At the r²SCAN level, orthorhombic SmCrS₃ (No. 62) (remark: 4f moments left out) shows a maximum on-site magnetic moment of 2.70 Bohr magnetons, a μ_0M_s of 0.00 T and an energy gain of the FM state over the most stable alternative spin configuration of -20 meV per magnetic atom.
In experiments on RbHo2Cu3S5 (Cmcm), the volume is 20.47 Å³/atom (153 K, diffraction). At the r2SCAN+rVV10 level, orthorhombic RbHo₂Cu₃S₅ (No. 63) shows a mean atomic volume of 19.9 Å³/atom.
According to r²SCAN, FeCoP (Pnma) has a formation energy from the elements of -0.43 eV per atom.
According to r2SCANh, Ca4ZnO5 (R-3m) has a computed band gap of 4.79 eV.
As measured, CaO (Fm-3m) has a volume of 13.94 Å³/atom (298 K, diffraction). According to r²SCAN, CaO has a mean atomic volume of 13.8 Å³/atom.
According to r²SCAN, cubic TlPaO₃ (No. 227) has a magnetization M of 0.00 μB/atom.
According to r²SCAN, hexagonal Sc₆MnAs₂ (No. 189) has a shear modulus G of 49 GPa and a tensile modulus of 122 GPa.
According to HSE06, monoclinic AlPSe₂S₂ (No. 5) has a computed Eg^dir of 3.48 eV, a density ρ of 2.28 g cm⁻³ and a decomposition energy (negative if stable) of 5 meV per atom.
At the r²SCAN level, hexagonal Sc₆CoGe₂ (No. 189) shows a magnetization M of 0.20 μB/atom.
At the r²SCAN level, Hf3NbC4 (R-3m) shows a shear modulus G of 206 GPa and a tensile modulus of 490 GPa.
At the r²SCAN level, the orthorhombic Fe₅Ga₃Ge₂ (010) surface (No. 63) shows a surface energy per unit area of 1.45 J/m^2.
According to r2SCAN+DMFT at 600 K, paramagnetic, LaCu3Ni4O12 (Im-3) has a largest DMFT instantaneous on-site magnetic moment (z component) of 1.32 Bohr magnetons, a maximum persistent local magnetic moment along one axis in the paramagnetic state (DMFT) of 0.49 Bohr magnetons and a band gap of the paramagnetic state from DMFT of 0.0 eV.
At the r²SCAN level, orthorhombic Fe₃Pt₄Al (No. 47) shows a maximum on-site magnetic moment of 3.29 Bohr magnetons, a μ_0M_s of 1.11 T, a magnitude of the spin polarization at the Fermi level of 57 % and an energy gain of the FM state over the most stable alternative spin configuration of 20.9 meV per magnetic atom.
At the r²SCAN level, cubic Pd₇Sn (No. 225) shows a computed band gap of 0.00 eV.
At the r²SCAN level, Gd3ReO7 (Cmcm) shows a formation energy from the elements of -3.12 eV per atom.
According to HSE06, tetragonal MgCdSi₂P₄ (No. 82) has a computed band gap of 2.11 eV.
At the r²SCAN level, orthorhombic MnCoP₂ (No. 31) shows a density ρ of 6.26 g cm⁻³, a decomposition energy (negative if stable) of 71 meV per atom, a cohesive energy of the solid of 4.19 eV per atom and a D(EF) of 0.62 per eV per atom.
According to rev-vdW-DF2, rhombohedral Bi₃InSe₆ (No. 160) has a magnetization M of 0.00 μB/atom.
According to r²SCAN, orthorhombic YPt₂Si (No. 62) has a formation energy from the elements of -1.24 eV per atom.
At the r²SCAN level, orthorhombic Mn₅As₄ (No. 36) shows a bulk modulus K of 70 GPa.
At the r²SCAN level, monoclinic Mn₂NbS₆ (No. 12) shows a bulk modulus K of 28 GPa.
According to r²SCAN, cubic ErCu₄Hg (No. 216) (remark: 4f moments left out) has a magnetization M of 0.00 μB/atom.
According to r2SCAN+rVV10, monoclinic Rb₂GeS₃ (No. 12) has a bulk modulus K of 20 GPa.
At the r²SCAN level, tetragonal BaTiN₂ (No. 129) shows a bulk modulus K of 111 GPa.
At the r²SCAN level, the tetragonal CuHgTe₂ (110) surface (No. 122) shows a surface energy per unit area of 0.31 J/m^2.
According to r2SCAN+rVV10, rhombohedral Ba₃Bi₂O₈ (No. 166) has a density ρ of 6.71 g cm⁻³, a decomposition energy (negative if stable) of 117 meV per atom and a cohesive energy of the solid of 4.63 eV per atom.
At the r²SCAN level, thortveitite-type In2Ge2O7 (C2/m) shows a density ρ of 5.66 g cm⁻³, a decomposition energy (negative if stable) of -5 meV per atom and a cohesive energy of the solid of 4.79 eV per atom.
According to r²SCAN, Li2AgSb (F-43m) has a shear modulus G of 24 GPa and a tensile modulus of 63 GPa.
According to r2SCAN+U, orthorhombic Sr₂AgPb₂FeO₆ (No. 30) has a density ρ of 7.31 g cm⁻³ and a decomposition energy (negative if stable) of 17 meV per atom.
At the r2SCAN+rVV10 level, rhombohedral Pb₃CdSe₄ (No. 166) shows a density ρ of 8.00 g cm⁻³, a decomposition energy (negative if stable) of 24 meV per atom and a cohesive energy of the solid of 3.34 eV per atom.
At the r2SCAN, harmonic level, Y3InO6 (R-3) shows a lowest Γ-point optical phonon frequency (r2SCAN, negative if imaginary) of 98 cm⁻¹, a highest Γ-point phonon frequency without LO-TO splitting (r2SCAN) of 614 cm⁻¹, an ω_min at cell-doubling q-points (r2SCAN, negative if imaginary) of 71 cm⁻¹, a largest imaginary phonon frequency (r2SCAN, given as negative, 0 if none) of 0 cm⁻¹, a highest phonon frequency calculated with r2SCAN of 635 cm⁻¹ and a mean phonon wavenumber at the r²SCAN level of 319 cm⁻¹.
According to HSE06, triclinic Ca₃LaCr₂Ti₂O₁₂ (No. 1) has a computed band gap of 0.93 eV.